Computed values

[PET-OMat-S (machine-learned potential)] manganese molybdate in P4/nbm (remark: not the ground state; without LO-TO splitting): highest zone-center phonon frequency = 772 cm-1; vs observed: MnMoO4 (C2/m): highest zone-centre phonon 944 cm⁻¹ (powder, Raman spectroscopy)
[PBEsol] AgAu2InSb2 in P-4m2 (remark: without LO-TO splitting): highest zone-center phonon frequency = 148 cm-1
[SevenNet-0 (machine-learned potential)] RuTiO4 in C2/m (remark: without LO-TO splitting): highest zone-center phonon frequency = 795 cm-1
[PET-OMat-S (machine-learned potential)] Ga2Pb in I4/mmm (remark: without LO-TO splitting): highest zone-center phonon frequency = 110 cm-1